{"compound": "CHfSiTi", "space_group": "R3m", "system": "at a pressure of 6 GPa", "method": "PBE", "DOS within ~0.2 eV of E_F [states/eV per atom]": 0.378, "Fermi velocity averaged over the Fermi surface [10⁵ m/s]": 5.030}
{"compound": "FeN2RbSc", "space_group": "P-4m2", "method": "r2SCAN", "remark": "not the ground state", "DOS within ~0.2 eV of E_F [states/eV per atom]": 0.399, "spin polarization near the Fermi level [%]": -1.65, "highest spin moment of any atom [μ_B]": 3.268}
{"compound": "tungsten mononitride (WN)", "space_group": "P-6m2", "system": "in the TaN lattice", "method": "MS2", "DOS within ~0.2 eV of E_F [states/eV per atom]": 0.549, "Fermi velocity averaged over the Fermi surface [10⁵ m/s]": 6.584}
{"compound": "SRO (SrRuO3)", "space_group": "Imma", "system": "(001) in-plane biaxial strain of +1.5%", "method": "PBEsol", "DOS within ~0.2 eV of E_F [states/eV per atom]": 0.464, "spin polarization near the Fermi level [%]": -30.42, "highest spin moment of any atom [μ_B]": 0.968, "energy relative to the unstrained structure [meV/atom]": 4.310, "mean biaxial stress (tension positive) [GPa]": 3.978, "experiment": "unstrained SrRuO3 (Pnma): ordered moment = 1.4 μB (for Ru, neutron powder diffraction)"}
{"compound": "AlBNP", "space_group": "P3m1", "method": "revTPSS", "DOS within ~0.2 eV of E_F [states/eV per atom]": 0.124}
{"compound": "Mg2Pd", "space_group": "Fm-3m", "method": "PBEsol", "DOS within ~0.2 eV of E_F [states/eV per atom]": 0.322, "Fermi velocity averaged over the Fermi surface [10⁵ m/s]": 10.06}
{"compound": "AlInNSb", "space_group": "Cm", "system": "in the InGaNSb lattice", "method": "PBE", "DOS within ~0.2 eV of E_F [states/eV per atom]": 0.354, "Fermi velocity averaged over the Fermi surface [10⁵ m/s]": 5.329}
{"compound": "Co4Ge3In", "space_group": "R3", "method": "optB88-vdW", "DOS within ~0.2 eV of E_F [states/eV per atom]": 0.754, "spin polarization near the Fermi level [%]": -50.51, "highest spin moment of any atom [μ_B]": 0.278}